Simulation summary

r²SCAN run on InGaAsBi (space group Pmm2, #25) (remark: doubtful: it includes the strain energy of another functional's geometry) finished: formation energy = -0.17 eV per atom
r2SCAN+SOC run on V₆BC₃ (space group Amm2, #38) (remark: doubtful: it includes the strain energy of another functional's geometry) finished: formation energy = -0.57 eV per atom
GGA-PBE run on Tl₄V₂O₇ (space group P3̄m1, #164), [11̄00] axis strained by +2%, remaining dimensions unchanged finished: harmonic mean of the directional hole effective masses = 0.726 m0, total energy per atom referenced to zero strain = 0.873 meV per atom, uniaxial stress (tension positive) = 0.668 GPa
MACE-MPA-0+D3(BJ) (machine-learned potential) run on ZnGeN2 (space group R3m), -2% uniaxial strain along [0001] finished: V/N = 11.7 Å³ per atom [measured: unstrained ZnGeN2 (Pna21): volume 11.40 Å³/atom (diffraction)]